Calculated properties

formula; space group; system; functional; remark; result; lab value
CHfZr; P3m1; -; PBEsol; without LO-TO splitting; highest zone-center phonon frequency 572 cm⁻¹; -
ThSi2-type YSi2; I41/amd; -1.5% uniaxial strain along [100]; HISS; -; "density of states within about 0.2 eV of the Fermi level 0.258 states/eV per atom; energy relative to the unstrained cell 1.645 meV/atom; uniaxial stress, positive in tension -2.019 GPa"; -
CdO; Fm-3m; -2.25% biaxial strain in the (110) plane; MS2; -; volume 12.7 Å³ per atom; unstrained CdO (Fm-3m): volume 12.95 Å³/atom (diffraction)
Ge2NiPd2Ru; P-4m2; -; HSE06; -; volume 14.3 Å³ per atom; -
GeInS3; C2/m; biaxially strained by -2% in the (001) plane; r2SCAN+D3(BJ); without LO-TO splitting; highest zone-center phonon frequency 439 cm⁻¹; -
CTi3; R-3c; same cell size and shape as Ti3O; optB88-vdW; -; calculated band gap 0.00 eV; -
GeHfNbTi; P4mm; -; HLE17; -; "density of states within about 0.2 eV of the Fermi level 0.820 states/eV per atom; mean Fermi velocity 3.168 10⁵ m/s"; -
BrCl4Cs2ITh; Cm; -; SevenNet-0+D3(BJ) (machine-learned potential); -; volume 36.7 Å³ per atom; -
Ba3O9SrTa2; P-3m1; -; r²SCAN; -; volume 15.5 Å³ per atom; Ba3O9SrTa2 (P63/mmc): volume 16.34 Å³/atom (diffraction)
hexagonal Sb2Te; -; uniaxial strain ε = +0.8% along [1-100]; rVV10; without LO-TO splitting; highest zone-center phonon frequency 161 cm⁻¹; Sb2Te (P-3m1): highest zone-centre phonon 162 cm⁻¹ (film, Raman at room temperature)
CdMg3Te8Zn4; P3m1; -; HSE06; doubtful: it includes the strain energy of another functional's geometry; formation energy -0.75 eV per atom; -
Ag8HfMg2Ti; Immm; -; r2SCAN+SOC; doubtful: it includes the strain energy of another functional's geometry; energy of mixing from MgTiAg4 and MgHfAg4 in the Cmmm structure 0.803 meV/atom; -
Ga4NPAs2; P-42m; -; r²SCAN; without LO-TO splitting; highest zone-center phonon frequency 452 cm⁻¹; -
Ag2CoInPd; P3m1; biaxially strained by +1.6% in the (0001) plane; LDA; -; "density of states within about 0.2 eV of the Fermi level 1.365 states/eV per atom; spin polarisation near the Fermi level -72.72 %; largest spin moment on one atom 1.725 μB"; -
Ge5Si3W4; Imm2; 15 GPa; HISS+SOC; -; calculated band gap 0.00 eV; -
Ge2Mg4PdPt; P-6m2; -; r²SCAN; -; density of states within about 0.2 eV of the Fermi level 0.215 states/eV per atom; -
Ga5InSSe5; Cm; -; r2SCAN+D3(BJ); -; volume 24.8 Å³ per atom; -
VCo3Al2; P4/mmm; +1.2% uniaxial strain along [001]; TASK; -; "density of states within about 0.2 eV of the Fermi level 0.547 states/eV per atom; spin polarisation near the Fermi level 79.84 %; largest spin moment on one atom 1.041 μB"; -
GeN2O8Sr; C2/m; -; CAM-B3LYP; -; lowest optical phonon at the zone centre (negative if imaginary) 15.54 cm⁻¹; -
Al6P2AsSb3; P3m1; -; r2SCAN+rVV10; -; calculated band gap 0.60 eV; -
c-AsB; -; biaxially strained by -1% in the (110) plane; HSE06; -; volume 13.3 Å³ per atom; unstrained AsB (F-43m): volume 13.63 Å³/atom (diffraction)
B2CPt2Sr; I4/mmm; -; PET-OMat-S (machine-learned potential); -; "shear modulus (Hill average) 76.16 GPa; Young's modulus (Hill average) 199.9 GPa; elastic constant C11 244.0 GPa; elastic constant C12 155.5 GPa; elastic constant C13 118.2 GPa; elastic constant C33 331.9 GPa"; -
CoNi2In2; P3m1; -; PBEsol; -; volume 15.2 Å³ per atom; -
InPtRhZr; I-4m2; -; r²SCAN; doubtful; resistivity at 300 K 31.2 μΩ cm; -